At the HSE06 level, monoclinic NaAsS2 (space group Pm) shows a calculated minimum direct energy gap of 0.877 eV. In experiments on NaAsS2 (P21/c), the band gap is 2.23 eV. At the r²SCAN0 level, h-BN-type MgO (at 8 GPa) shows a calculated bandgap of 6.50 eV. When MgO (Fm-3m) at ambient pressure is measured, the band gap is 7.8 eV. At the evGW0@r²SCAN level, tetragonal ordered AuBr0.5I0.5 (space group P-42_1m) (-1% uniaxial strain along [110]) shows a calculated bandgap of 2.54 eV. At the r²SCAN level, CsPSO2 (space group Immm) shows a frequency of the highest optical mode at Γ in the computed cell of 1236 cm⁻¹. At the PET-OMat-S (machine-learned potential) level, ilmenite NiTiO3 (space group R-3) (+1.5% uniaxial strain along [1-100]) (remark: not the ground state) shows an atomic volume of 10.4 Å³/atom. Experimentally, unstrained NiTiO3 (R-3) has a volume of 10.08 Å³/atom (diffraction). At the GGA-PBEsol level, tetragonal WRh5Al4 (space group P4/mmm) (remark: without LO-TO splitting) shows a top zone-centre optical mode of 410 cm⁻¹. According to GGA-PBEsol, monoclinic ordered P2Se0.5Te2.5 (space group C2/m) (remark: doubtful) has a DOS within ~0.2 eV of E_F of 0.377 states/eV per atom. According to GGA-PBEsol, orthorhombic SrPb4Se4S (space group Immm) (remark: doubtful) has a CBM effective mass of 0.19 m_0.